Compound  Symmetry  Case  Theory  Volume [Å^3/atom]  lab value
B2NP  P-4m2  +4.5% uniaxial strain along [001]  optB88-vdW  9  -
3R-CuAlO2  -  (0001) plane strained biaxially by +0.5%  GGA-PBEsol  10  unstrained CuAlO2 (R-3m): volume 10.04 Å³/atom (diffraction)
cristobalite-type BPO4  -  at a pressure of 16 GPa  r2SCAN meta-GGA  9  BPO4 (I-4) at ambient pressure: volume 10.38 Å³/atom (diffraction)
AgCuIn2  P3m1  -  SevenNet-0 (machine-learned potential)  21  -
NaCl  -  -  PBE+D3(BJ)  22  volume 21.99 Å³/atom (293 K, diffraction)
cubic KTaO3  -  (001) plane strained biaxially by -1.2%  CHGNet 0.3.0 (machine-learned potential)  13  unstrained KTaO3 (Pm-3m): volume 12.69 Å³/atom (298 K, diffraction)
hcp Ag  P63/mmc  -  CHGNet 0.3.0 (machine-learned potential)  18  volume 17.81 Å³/atom (diffraction)
CoAl3  P4/mmm  -  PET-OMAD-S (machine-learned potential)  14  -